Calculated properties

Pd1 Ta1 [P4/nmm], +0.8% uniaxial strain along [100] by HISS -> average volume per atom 16.3 Å^3/atom
La2Rh [R-3m] by PBEsol (remark: doubtful: it relaxed to a cell whose proportions differ from the given one's by over 8%) -> average volume per atom 29.4 Å^3/atom
Ga2 Ge1 Sn1 Sr3 [Imm2] by HSE06 -> average volume per atom 29.5 Å^3/atom
Au2SiBi2 [P21/m] by PET-OMAD-S (machine-learned potential) -> average volume per atom 24.1 Å^3/atom
F2 H3 [P1], at 4.5 GPa by vdW-DF-cx -> average volume per atom 8.0 Å^3/atom
Cu1 Rh1 Sc1 Zr1 [F-43m] by r²SCAN+D3(BJ)-ATM -> average volume per atom 17.0 Å^3/atom
As2 Hf1 Ti2 Zr1 [I4mm], at 5 GPa by MACE-MPA-0 (machine-learned potential) -> average volume per atom 16.8 Å^3/atom
Al1 Mo2 [P-3m1] by r2SCAN -> average volume per atom 15.3 Å^3/atom
HfO2 [P42/nmc], +1% uniaxial strain along [110] by PBEsol -> average volume per atom 11.0 Å^3/atom; vs experiment: unstrained HfO2 (P21/c): volume = 11.53 Å³/atom (diffraction)
Al2 Ba1 O7 Sb2 [R32], +1.2% uniaxial strain along [11-20] by PET-OMat-S (machine-learned potential) -> average volume per atom 18.0 Å^3/atom
Ge2 La1 Pt1 Si1 [I4mm] by optB88-vdW -> average volume per atom 20.2 Å^3/atom
2H-ScCuO2 [P63/mmc], -1% uniaxial strain along [0001] by r2SCAN -> average volume per atom 12.7 Å^3/atom; vs experiment: unstrained ScCuO2 (P63/mmc): volume = 12.78 Å³/atom (200 K, diffraction)
Hg1 Pb1 S2 [P-4m2], at 2 GPa by r2SCAN -> average volume per atom 29.4 Å^3/atom
Cu4 Mg1 Nb1 [F-43m] by HSE06 -> average volume per atom 14.0 Å^3/atom
BaAl2O4 [P6322], +3% uniaxial strain along [0001] by PBEsol -> average volume per atom 15.0 Å^3/atom; vs experiment: unstrained BaAl2O4 (P6322): volume = 14.82 Å³/atom (diffraction)
fcc palladium, -0.8% biaxial strain in the (110) plane by AM05 -> average volume per atom 14.4 Å^3/atom; vs experiment: unstrained Pd (Fm-3m): volume = 14.71 Å³/atom (diffraction)